Calculated properties

cubic PuSi3 (No. 221) by HSE06 hybrid DFT (remark: not the ground state; doubtful) => density of states within about 0.2 eV of the Fermi level 0.414 states/eV per atom, shear modulus (Hill average) 54.52 GPa, Young's modulus (Hill average) 137.8 GPa, elastic constant C11 191.7 GPa, elastic constant C12 49.70 GPa, elastic constant C44 45.64 GPa
rhombohedral LuAlH6 (No. 166), at 6 GPa by DFT-LDA (remark: doubtful) => hole mass (harmonic mean over directions) 0.356 m_e
rhombohedral NaYIn2Br6 (No. 146) by DFT (PBEsol) => density 4.085 g/cm³, mean distance to the nearest neighbour 2.876 Å, lattice constant a 7.782 Å, lattice constant c 19.09 Å, mean distance from the Br site to its 4 nearest neighbours 3.059 Å
trigonal B3AlNAs3 (No. 156) by GFN1-xTB (tight binding) (remark: without LO-TO splitting) => highest zone-center phonon frequency 833 cm-1
Y2PdZnO6 (R-3) by r2SCAN meta-GGA => hole mass (harmonic mean over directions) 1.740 m_e
Mg3Cu2Hg2P4 (P-3m1) by PET-OMat-S (machine-learned potential) => formation energy -0.17 eV/atom
tetragonal CoPd3 (No. 129) by r2SCAN+rVV10 => density of states within about 0.2 eV of the Fermi level 1.136 states/eV per atom, spin polarisation near the Fermi level -55.67 %
rhombohedral CrRuIrGa (No. 160), -2% uniaxial strain along [1-100] by r2SCAN meta-GGA => net magnetic moment 0.00 μB/atom
hexagonal NaNbTe2 (No. 187) by DFT (PBEsol) => mean electron effective mass 0.43 m_e
monoclinic Cu3AgO4 (No. 3) by vdW-DF3-opt1 (remark: doubtful: the average over energy may be far from the value at the Fermi level itself, and can even change the other way) => density of states within about 0.4 eV of the Fermi level 0.531 states/eV per atom
Ta5Fe4Cu (P4/mmm) by PET-OMat-S (machine-learned potential) => volume 14.5 Å³/atom
monoclinic Cd3BeS2Te2 (No. 6) by LC-ωPBE => calculated smallest direct gap 6.109 eV
AgCu2PS4 (I-42m) by DFT (PBEsol) => volume 17.9 Å³/atom
wurtzite HgSe (P63mc) by PET-OMat-S (machine-learned potential) => volume 30.9 Å³/atom; vs measured: HgSe (F-43m): volume 28.07 Å³/atom (diffraction)
orthorhombic CsCoS2 (No. 71), -1.5% biaxial strain in the (100) plane by r2SCAN meta-GGA => density of states within about 0.2 eV of the Fermi level 0.392 states/eV per atom, spin polarisation near the Fermi level 54.98 %, largest spin moment on one atom 2.456 μB, energy relative to the unstrained cell 1.222 meV/atom, mean in-plane stress, positive in tension -0.454 GPa
SrMgSi (Pnma), -2% uniaxial strain along [100] by r2SCAN meta-GGA => energy relative to the unstrained cell 3.275 meV/atom, uniaxial stress, positive in tension -2.042 GPa
Na2InScSe4 (I-4) by HSE06 hybrid DFT (remark: doubtful: it relaxed to a cell whose proportions differ from the given one's by over 8%) => calculated smallest direct gap 3.426 eV
tetragonal Co3CuNi4 (No. 123) by DFT (PBEsol) => density of states within about 0.2 eV of the Fermi level 1.004 states/eV per atom, spin polarisation near the Fermi level -68.32 %, largest spin moment on one atom 1.666 μB
Sc3In2N5 (Immm) by HSE03 => calculated smallest direct gap 1.971 eV
rhombohedral Y4Zn2Al (No. 166) by DFT (PBEsol) => formation energy -0.23 eV/atom
orthorhombic CoNiCu3 (No. 44) by HSE06 hybrid DFT => density of states within about 0.2 eV of the Fermi level 0.250 states/eV per atom, spin polarisation near the Fermi level -19.40 %, largest spin moment on one atom 2.233 μB
HfCoGe (Pnma), +1.5% biaxial strain in the (010) plane by r2SCAN meta-GGA => density of states within about 0.4 eV of the Fermi level 0.649 states/eV per atom, energy relative to the unstrained cell 5.484 meV/atom, mean in-plane stress, positive in tension 3.990 GPa
trigonal In2Al4As5Bi (No. 156), -2.25% biaxial strain in the (0001) plane, other dimensions held by MACE-MPA-0 (machine-learned potential) => energy relative to the unstrained cell 12.19 meV/atom, mean in-plane stress, positive in tension -3.424 GPa
herzenbergite (SnS), +0.8% biaxial strain in the (001) plane by DFT (PBEsol) (remark: doubtful: it relaxed to a cell whose proportions differ from the given one's by over 8%) => volume 23.6 Å³/atom; vs measured: unstrained SnS (Pnma): volume 24.31 Å³/atom (diffraction)